Simulation summary

Ba2CePtO6 (Fm-3m, #225); r2SCAN; rigidity modulus: 67 GPa; E: 176 GPa
CoPtBe2 (Fm-3m, #225); r2SCAN; maximum local magnetic moment: 1.00 Bohr magnetons; magnetization: 0.00 T; magnitude of the spin polarisation P at the Fermi energy: 0.0 %; energy change from FM to the most stable non-FM ordering: -45 meV per magnetic atom
Li3Ce3BeB2 (P-62m, #189); r2SCAN; r2SCAN electron-phonon resistivity at 300 K in the lowest-resistivity direction: 168.57 μΩ-cm; maximum-to-minimum directional resistivity ratio from the r²SCAN functional: 1.9; phonon-limited resistivity at 77 K from the Ziman formula (r2SCAN): 40.88 μΩ-cm; temperature coefficient of the phonon-limited resistivity at 300 K: 0.37 % per K; electron transport lifetime τ_tr at 300 K (Drude model, r2SCAN): 4.6 fs; unscreened plasma frequency ω_p from the r²SCAN functional: 2.07 eV
LiInSi2As4 (I-4, #82), gap: HSE06, wavelength: 589, thickness: 500; an independent-particle absorption spectrum (r2SCAN+rVV10, shifted to HSE06's gap); calculated absorption onset relative to the band gap: 0.07 eV; index of refraction n for 589 nm light: 3.75; birefringence Δn at 589 nm: 0.079
LiF; r2SCAN+rVV10 (remark: without LO-TO splitting); ω_max(Γ): 331 cm-1 [expt.: highest zone-centre phonon 305.2 cm⁻¹]
CdZn2TeO6 (R3, #146); r2SCAN; m_e*: 0.24 m_0
Nb2BeB2 (Cmcm, #63); r2SCAN; magnetic moment: 0.00 μ_B/atom
TlLaS2 (R-3m, #166); a fit to the RPA's screening (on r2SCAN's bands); range-separation parameter: 1.23 Å⁻¹